Calculated properties

## Sn3Ge7Si2 (No. 8), biaxially strained by +1% in the (010) plane
PBEsol results
calculated band gap E_g: 0.00 eV

## Ta8NiC4S8 (No. 166), under biaxial strain of +1% in the (0001) plane, other dimensions fixed
PBEsol results
calculated band gap E_g: 0.00 eV

## CuIrCl6 (No. 12)
rev-vdW-DF2 results
calculated band gap E_g: 0.00 eV

## FeTeBr (No. 160)
HSE06 results
remark: not the ground state
calculated band gap E_g: 0.64 eV

## Na3VTe4 (R3m)
PBEsol results
remark: doubtful: the gap is so narrow that the bands may be crossed or inverted
calculated band gap E_g: 0.04 eV

## ordered Sr0.5Ca0.5PbS2 (No. 74)
LDA results
calculated band gap E_g: 1.96 eV

## Mg2Sn2STe3 (P4mm)
v2-sregTM results
calculated band gap E_g: 0.19 eV

## Li2MgHgN2 (R3m)
PBEsol+SOC results
calculated band gap E_g: 0.00 eV

## Nb3VMoC5 (No. 8)
r2SCAN results
calculated band gap E_g: 0.00 eV

## Rb2TaSBr5 (No. 107), using the Cs2TaSBr5 cell parameters
HSE06 results
calculated band gap E_g: 2.95 eV

## niobium hemicarbide (Nb2C) (No. 164), sheared by +3.6% between the [1-100] and [11-20] axes
HSEsol results
calculated band gap E_g: 0.00 eV
experiment: unstrained NbC0.5 (alloy, orthorhombic): band gap = 0 eV (a metal, no gap)

## Pt2RuAl4 (No. 160), using the Ni2RuAl4 cell parameters
HISS results
calculated band gap E_g: 0.00 eV

## CaSn2 (R-3m)
HSE06 results
calculated band gap E_g: 0.00 eV

## ordered Rb0.5K0.5HSO3 (No. 1)
ωB97X results
calculated band gap E_g: 11.47 eV

## B2PAs (No. 122)
HSE06 results
calculated band gap E_g: 1.87 eV

## La2ZnPtO6 (C2/m)
HSE12s results
calculated band gap E_g: 3.78 eV

## K3TeO3F3 (No. 146), biaxially strained by -1.5% in the (0001) plane
HSE06 results
calculated band gap E_g: 4.77 eV

## molybdenum digermanide (MoGe2) (No. 180)
PBEsol+DMFT results
calculated band gap E_g: 0.00 eV
experiment: MoGe2 (phase not stated): band gap = 0 eV (metallic, no gap)

## MgWO4 (I41/a)
HSE06 results
calculated band gap E_g: 4.43 eV
experiment: MgWO4 (P2/c): band gap = 4.95 eV (77 K, excitation threshold of thermally stimulated luminescence)

## ordered Hf0.5Zr0.5Se1.75Te0.25 (No. 8), uniaxial strain ε = +1% along [001]
HSE12s results
calculated band gap E_g: 0.36 eV

## PbGe2SSe2 (No. 156)
HSE06 results
calculated band gap E_g: 0.34 eV

## ZrSPo (No. 62), uniaxial strain ε = +1% along [100]
HSEsol results
calculated band gap E_g: 0.00 eV

## FePd2Se2 (Ibam), -0.8% uniaxial strain along [010]
HSE06 results
calculated band gap E_g: 0.00 eV

## K4Co7O16 (No. 4)
HSE06 results
remark: doubtful: the cell isn't fully relaxed
calculated band gap E_g: 1.44 eV